Simulation summary

- hcp magnesium metal in P63/mmc: PBE+D3 bulk modulus K 40 GPa [lab value: bulk modulus = 35.6 GPa (isothermal)]
- Cs2HgSn3Se8 in P212121: vdW-DF-cx volume per atom 32.6 Å^3/atom [lab value: volume = 33.20 Å³/atom (293 K, diffraction)]
- weissbergite (TlSbS2) in P-1, on the r2SCAN+rVV10 structure: HISS calculated VBM–CBM gap 2.08 eV [lab value: band gap = 1.67 eV (direct)]
- SrHI3O9 in P21/c: HSEsol a-axis length 6.948 Å, unit-cell edge length b 15.925 Å, unit cell dimension c 7.299 Å, β angle 93.08 °
- K2EuSiSe5 in P21/c: optB88-vdW (remark: in its own antiferromagnetic order) net magnetic moment μ 0.00 μB per atom
- rhombohedral caesium germanium chloride: PBE calculated smallest direct gap 2.11 eV
- perovskite potassium copper trifluoride in I4/mcm: revPBE+D3 a-axis length 5.950 Å, unit cell dimension c 7.946 Å [lab value: a = 5.828, c = 7.822 Å (tetragonal distorted perovskite, 78 K)]
- Ni2ZrAl in Fm-3m: LAK volume per atom 14.7 Å^3/atom
- K2Mo2O7 in P-1: BLYP static dielectric constant 13.1 [lab value: static permittivity = 7.5 (triclinic, ceramic, microwave frequency, sintered at 460 °C)]
- TmPO4 in I41/amd: revTPSS bulk modulus K 151 GPa [lab value: bulk modulus = 144 GPa (zircon, 300 K, high-pressure XRD)]
- nickel orthoborate (Ni3(BO3)2) in Pnnm: r2SCAN0 (remark: in its own antiferromagnetic order) net magnetic moment μ 0.00 μB per atom
- ferric selenite (Fe2(SeO3)3) in P63/m: rev-vdW-DF2 E_f -0.99 eV atom⁻¹ [lab value: Fe2(SeO3)3 (phase not stated): formation enthalpy = -1706.2 kJ/mol (298 K)]